Simulation summary

DFT-PBEsol gives cubic calcium zirconium trioxide a lowest optical-branch frequency at the BZ center (negative for an imaginary mode) of -176.7 cm^-1, an average high-frequency dielectric constant of 4.684, a mean long-wavelength refractive index of 2.164 and a birefringence n∥ − n⊥ relative to the optic axis of 0.000. Experimentally, CaZrO3 (orthorhombic perovskite, Pnma) has a refractive index of 2.05 (at 589 nm, least principal value).
DFT-r2SCAN gives tetragonal TiTaCu (space group P4/nmm, tetragonal) a (ρλ)_c of 19.34 10⁻¹⁶ Ω m².
DFT-PBEsol gives monoclinic TaCoRh (space group C2/m, monoclinic) (under biaxial strain of -0.5% in the (001) plane) a lowest optical-branch frequency at the BZ center (negative for an imaginary mode) of 108.5 cm^-1.
DFT-r2SCAN gives orthorhombic Ba2PdGe (space group Amm2, orthorhombic) a lattice parameter a of 4.689 Å, a b of 5.050 Å, a lattice constant c of 10.97 Å, a crystallographic density Dx of 5.801 g/cm3 and an average nearest-neighbor distance of 2.909 Å.
HSE12s predicts that rhombohedral lanthanum gallium oxide (space group R-3c, rhombohedral) has a computed minimum vertical band gap of 6.015 eV. Measurements on LaGaO3 (Pnma) find a band gap of 4.4 eV.
r2SCAN+D3(BJ)-ATM predicts that Au2Al2SSe3 (space group C2) has an average electron effective mass of 0.34 m_0.
rVV10 predicts that rhombohedral CsLaTe2 (space group R3m, rhombohedral) (under uniaxial strain of +1.2% in the [11-20] direction) has a computed minimum vertical band gap of 1.993 eV.
GAM predicts that triclinic ZnFeP2O7 (space group P1, triclinic) has a volume of 11.9 Å^3/atom.
MS2 predicts that CsKCdS2 (space group P3m1) has a computed VBM–CBM gap of 1.00 eV.
DFT-PBEsol predicts that tetragonal PtNi2Co3 (space group P4/mmm, tetragonal) has an aggregate shear-wave velocity VS of 3.168 km/s and a θD^el of 467.8 K.
PET-OMat-S+D3(BJ) (machine-learned potential) gives hexagonal RbAgS (space group P63/mmc, hexagonal) a C44 of 16.13 GPa, a Poisson's ratio (Voigt–Reuss–Hill average) of 0.259, a polycrystalline P-wave velocity of 3.589 km/s, an aggregate shear-wave velocity VS of 2.047 km/s and a θD^el of 227.3 K.
DFT-r2SCAN gives triclinic ordered CaZn0.75Hg0.25As (space group P1, triclinic) a formation energy of -0.88 eV per atom.
DFT-PBEsol gives orthorhombic Ti3Pt2PdCu2Al (space group Amm2, orthorhombic) (remark: without LO-TO splitting) a highest Γ-point phonon frequency of 353 cm^-1.
N12 gives Pb2Sn2S3Se (space group Cm) a volume of 26.0 Å^3/atom.
SevenNet-0 (machine-learned potential) gives CdSiF6 (space group Fm-3m) a bulk modulus B0 of 80 GPa.
DFT (LDA) predicts that rhombohedral Bi7Sb (space group R3m, rhombohedral) has a maximum phonon frequency at Γ (simulation cell) of 123.3 cm^-1 and a ΔH_mix from the R-3m end members Bi and Sb of 2.585 meV per atom.